Simulation summary

compound	symmetry	system	theory	remark	result	experimental value
AlO	Imm2	-	PBEsol	-	lowest optical phonon at the zone centre (negative if imaginary) 162.9 cm⁻¹	-
Hg4BeSeTe4	R3m, no. 160	-	PET-OMAD-S (machine-learned potential)	-	volume 31 Å³/atom	-
LaAlCO	P63mc, no. 186	-	PBEsol	-	bulk modulus 137 GPa	-
Hf3Se4Te2	C2/m, no. 12	(100) plane strained biaxially by -4.5%	rVV10	-	volume 27 Å³/atom	-
Li2SrSe2	P-3m1, no. 164	-	PBEsol+D3(BJ)	-	volume 22 Å³/atom	-
CdPbTeO6	P312, no. 149	-	PBEsol	-	elastic constant C33 114.5 GPa; elastic constant C44 27.79 GPa; Poisson's ratio (Hill average) 0.342; longitudinal speed of sound in a polycrystal 4.634 km/s; transverse speed of sound in a polycrystal 2.270 km/s; elastic Debye temperature 319.1 K	-
SrAu2GaSn	Imm2, no. 44	-	HSE06	-	volume 23 Å³/atom	-
LaAuF6	Fm-3m, no. 225	-	SevenNet-l3i5 (machine-learned potential)	without LO-TO splitting	highest zone-center phonon frequency 588 cm-1	-
Be3SO2	Cmc21, no. 36	-	PBEsol+D3(BJ)	-	computed band gap 5.7 eV	-
Mo3Ru2Cu3	P-4m2, no. 115	-	r2SCAN+SOC	-	density of states within about 0.2 eV of the Fermi level 0.754 states/eV per atom	-
BaPdZn2Si	I4mm, no. 107	-	HSE06	-	computed band gap 0.0 eV	-
Zr2HfNbSe8	C2/m, no. 12	(100) plane strained biaxially by +2%	optPBE-vdW	-	density of states within about 0.4 eV of the Fermi level 0.379 states/eV per atom; energy relative to the unstrained cell 4.256 meV/atom; mean in-plane stress, positive in tension 1.336 GPa	-
δ′-Ti2N	I41/amd	+1% biaxial strain in the (001) plane	GFN1-xTB (tight binding)	-	volume 12 Å³/atom	unstrained Ti2N (I41/amd): volume = 12.58 Å³/atom (diffraction)
geikielite (MgTiO3)	-	ε_[0001] = -3%, uniaxial	PBEsol	-	computed smallest direct gap 3.626 eV	unstrained MgTiO3 (geikielite, R-3): band gap = 3.7 eV
Hg2AsI2	P-1, no. 2	at 8 GPa	rVV10	without LO-TO splitting	highest zone-center phonon frequency 246 cm-1	-
wurtzite ZnS	-	-	GW (G0W0@PBE)	-	computed band gap 3.4 eV	band gap = 3.91 eV (2H, 2 K, gap at Gamma)